Calculated properties

[DFT-PBEsol] TiNbMo₁₄ (Cmmm): density of states within about 0.4 eV of the Fermi energy = 0.564 states/eV per atom
[r²SCAN+SOC] Pt₅GaP (P4/mmm), neutral antisite gallium on the platinum sublattice (11-fold site), supercell size: 28 atoms: density of states within about 0.4 eV of the Fermi energy = 0.318 states/eV per atom
[DFT-r2SCAN] LaGaAl (P6₃/mmc), lead replacing gallium, 1 of 8 replaced: density of states within about 0.4 eV of the Fermi energy = 0.495 states/eV per atom
[TASK] Pu₃Al (P4mm): density of states within about 0.4 eV of the Fermi energy = 1.886 states/eV per atom, highest spin moment of any atom = 4.964 Bohr magnetons
[HISS] Hf2AlGe4 (P-4m2), Zr substituting for Hf, 1 in 8: density of states within about 0.4 eV of the Fermi energy = 0.222 states/eV per atom
[r²SCAN+SOC] PrB4 (P4/mbm): density of states within about 0.4 eV of the Fermi energy = 0.345 states/eV per atom, highest spin moment of any atom = 1.842 Bohr magnetons, largest magnitude of the atomic orbital moment μL = 0.432 Bohr magnetons
[DFT-PBEsol] Sr₂Au (Pnnm), neutral gold vacancy defect, supercell size: 24 atoms: density of states within about 0.4 eV of the Fermi energy = 0.703 states/eV per atom
[DFT-r2SCAN] Ti₆Ir₇Al₁₆ (Fm-3m), gold replacing titanium, 1 of 6 replaced: density of states within about 0.4 eV of the Fermi energy = 0.513 states/eV per atom
[TM] Zr₅Si₃ (Fmmm), tungsten replacing zirconium (14-fold site), 1 of 20 replaced: density of states within about 0.4 eV of the Fermi energy = 0.898 states/eV per atom
[vdW-DF3-opt2] HfWSi (Pnma): density of states within about 0.4 eV of the Fermi energy = 0.403 states/eV per atom
[AM05] Mn₂Ru₂Rh₂SiGe (P-4m2): density of states within about 0.4 eV of the Fermi energy = 0.537 states/eV per atom, spin polarization near EF = 84.45 %, highest spin moment of any atom = 3.382 Bohr magnetons
[WC] Pt₅NiCu₆ (Immm), neutral platinum vacancy defect (site 3 of 3), supercell size: 36 atoms: density of states within about 0.4 eV of the Fermi energy = 1.177 states/eV per atom
[DFT-PBEsol] Sr2TiRuO6 (Fm-3m) (remark: doubtful: two programs disagree under PBEsol): density of states within about 0.4 eV of the Fermi energy = 0.312 states/eV per atom
[HSE12s] W₅Mo₇ (P2/m), neutral carbon interstitial, supercell size: 24 atoms: density of states within about 0.4 eV of the Fermi energy = 0.461 states/eV per atom
[DFT-PBEsol] CuZn₂GaSe₄ (R3m), neutral zinc vacancy defect (site 2 of 2), supercell size: 32 atoms (remark: doubtful: the average over energy may be far from the value at the Fermi level itself, and can even change the other way): density of states within about 0.4 eV of the Fermi energy = 0.176 states/eV per atom
[DFT-PBEsol] ZrPd₂Si₂ (I4/mmm), neutral nitrogen interstitial, supercell size: 25 atoms: density of states within about 0.4 eV of the Fermi energy = 0.452 states/eV per atom
[DFT-PBEsol] LaFeIn5 (P4/mmm), Pb substituting for In (12-fold site), 1 in 20 (remark: not the ground state): density of states within about 0.4 eV of the Fermi energy = 0.712 states/eV per atom, spin polarization near EF = -35.26 %, total spin moment per cell = 3.867 Bohr magnetons, highest spin moment of any atom = 1.311 Bohr magnetons
[HSE06+D3(BJ)] Pt3TeS2Se3 (P3m1), neutral Se vacancy (site 1 of 3), 36-atom cell: density of states within about 0.4 eV of the Fermi energy = 0.163 states/eV per atom
[DFT-r2SCAN] Pd₅HgAs (P4/mmm), copper replacing palladium (12-fold site), 1 of 20 replaced: density of states within about 0.4 eV of the Fermi energy = 0.338 states/eV per atom
[GFN1-xTB (tight binding)] Ti3O4 (I4/mmm), S substituting for O (4-fold site), 1 in 20: density of states within about 0.4 eV of the Fermi energy = 2.012 states/eV per atom
[MS1] Pd₃B (Pnma): density of states within about 0.4 eV of the Fermi energy = 0.389 states/eV per atom
[DFT-r2SCAN] ScPdGa4 (P21/m), Hg substituting for Ga (10-fold site), 1 in 16: density of states within about 0.4 eV of the Fermi energy = 0.292 states/eV per atom
[DFT (LDA)] Ag₂PO₄ (Fddd): density of states within about 0.4 eV of the Fermi energy = 0.340 states/eV per atom
[r²SCAN-L] L10 CoPt (P4/mmm): density of states within about 0.4 eV of the Fermi energy = 0.998 states/eV per atom, spin polarization near EF = -59.87 %, highest spin moment of any atom = 1.931 Bohr magnetons; vs experiment: ordered moment = 1.7 μB (for Co, on a powder)